First-principles data

1. LaNbO4 [P2/c]: PBEsol G$_{Hill}$ 58.21 GPa, isotropic Young's modulus in the Voigt–Reuss–Hill (VRH) scheme 154.1 GPa, isotropic Poisson ratio (VRH) 0.324, speed of sound (longitudinal, polycrystalline) 6.069 km s⁻¹, transverse elastic wave velocity in the polycrystal 3.099 km s⁻¹
2. CdZnS$_2$ [P$\bar{4}$m2, No. 115], -1% biaxial strain in the (110) plane: WC calculated band gap 1.2 eV
3. rutile tin(IV) oxide [P4$_2$/mnm, No. 136]: AM05 calculated smallest valence-to-conduction band gap at the same k-point 0.757 eV; vs measured: band gap 3.6 eV (bulk)
4. hafnium(IV) silicate (HfSiO$_4$) [Cmmm, No. 65], +1.5% shear strain between [010] and [100]: PBEsol harmonic average of the effective mass of holes over crystal directions 1.667 m0, E(ε) − E(0) 0.492 meV per atom, shear stress component 1.032 GPa
5. Nb$_2$O$_2$F$_3$ [C2/c, No. 15]: r²SCAN (remark: doubtful) density of states within about 0.4 eV of the Fermi energy 0.380 states/eV per atom
6. hafnium(IV) oxide (HfO$_2$) [P4$_2$/nmc, No. 137], at 12 GPa: PBEsol (remark: without LO-TO splitting) highest phonon wavenumber at q = 0 (without LO–TO splitting) 710 cm⁻¹; vs measured: HfO2 (P21/c) at ambient pressure: highest zone-centre phonon 773 cm⁻¹ (Raman scattering)
7. MgHg$_2$O$_3$ [Cmc2$_1$, No. 36]: LDA (remark: doubtful: it includes the strain energy of another functional's geometry) heat of formation -1.2 eV/atom
8. KNaF$_2$ [R$\bar{3}$m, No. 166]: r²SCAN volume per atom 15 Å³ per atom
9. lanthanum orthotantalate (LaTaO$_4$) [P$\bar{4}$m2, No. 115]: PW91 volume per atom 13 Å³ per atom; vs measured: LaTaO4 (Cmc21): volume 13.61 Å³/atom (diffraction)
10. Zr$_3$Ti$_3$C$_2$N$_4$ [Cm, No. 8], +2% uniaxial strain along [010]: PBEsol volume per atom 11 Å³ per atom
11. ScWC$_2$ [P6$_3$/mmc, No. 194]: PET-OMat-S (machine-learned potential) (remark: without LO-TO splitting) highest phonon wavenumber at q = 0 (without LO–TO splitting) 692 cm⁻¹
12. Ni$_3$ZnSi [Pm$\bar{3}$m, No. 221]: SevenNet-0 (machine-learned potential) elastic stiffness c11 291.8 GPa, elastic stiffness c12 50.00 GPa, elastic stiffness c44 -24.74 GPa
13. Al$_3$Ga$_3$N$_4$As$_2$ [Amm2, No. 38]: PET-OMAD-S (machine-learned potential) (remark: doubtful: it includes the strain energy of another functional's geometry) heat of formation -0.3 eV/atom
14. La$_2$Pd$_3$IrSi$_4$ [P4mm, No. 99], on the lattice of La2Pd3IrGe4: PBE nearest-neighbor distance averaged over all atoms 2.664 Å, average distance from the Si site to its first coordination shell 2.539 Å
15. Co$_5$Pt$_3$Ni$_2$ [P2/m, No. 10]: LDA (remark: doubtful) density of states within about 0.2 eV of the Fermi energy 1.235 states/eV per atom, electron spin polarization in an energy window around E$_F$ -57.96 %
16. tetrabromogermane (GeBr$_4$) [P$\bar{4}$3m, No. 215]: rev-vdW-DF2 volume per atom 35 Å³ per atom; vs measured: GeBr4 (P21/c): volume 34.68 Å³/atom (93 K, diffraction)
17. L12 TaRh$_3$ [Pm$\bar{3}$m, No. 221]: PBE elastic stiffness c44 188.7 GPa, isotropic Poisson ratio (VRH) 0.257, speed of sound (longitudinal, polycrystalline) 5.823 km s⁻¹, transverse elastic wave velocity in the polycrystal 3.330 km s⁻¹, θ$_D$ from the mean sound velocity 449.3 K
18. Sr$_2$Hf$_2$Pb$_2$Bi [Cc, No. 9]: PET-OMAD-S (machine-learned potential) (remark: without LO-TO splitting) highest phonon wavenumber at q = 0 (without LO–TO splitting) 159 cm⁻¹
19. SrCdPF [P4/nmm, No. 129]: SevenNet-l3i5 (machine-learned potential) (remark: doubtful: it includes the strain energy of another functional's geometry) heat of formation -1.8 eV/atom
20. Ti$_3$TaSi$_8$ [C222, No. 21]: MS2 density of states within about 0.4 eV of the Fermi energy 0.263 states/eV per atom
21. Si$_7$C$_3$ [R3m, No. 160]: GFN1-xTB (tight binding) (remark: doubtful: it relaxed to a cell whose proportions differ from the given one's by over 8%) density of states within about 0.2 eV of the Fermi energy 0.115 states/eV per atom, G$_{Hill}$ 70.60 GPa, isotropic Young's modulus in the Voigt–Reuss–Hill (VRH) scheme 179.2 GPa, elastic stiffness c11 218.0 GPa, elastic stiffness c12 62.32 GPa, elastic stiffness c13 80.05 GPa
22. calcium dihydride (CaH$_2$) [Fm$\bar{3}$m, No. 225], at 1.5 GPa: PBEsol calculated band gap 0.0 eV
23. Rb$_2$PbCuBr$_6$ [Fm$\bar{3}$m, No. 225]: LDA (remark: doubtful) density of states within about 0.2 eV of the Fermi energy 0.212 states/eV per atom
24. Zn$_2$Cd$_3$Sn$_3$O$_8$ [C2, No. 5]: HSE06@PBE calculated smallest valence-to-conduction band gap at the same k-point 1.651 eV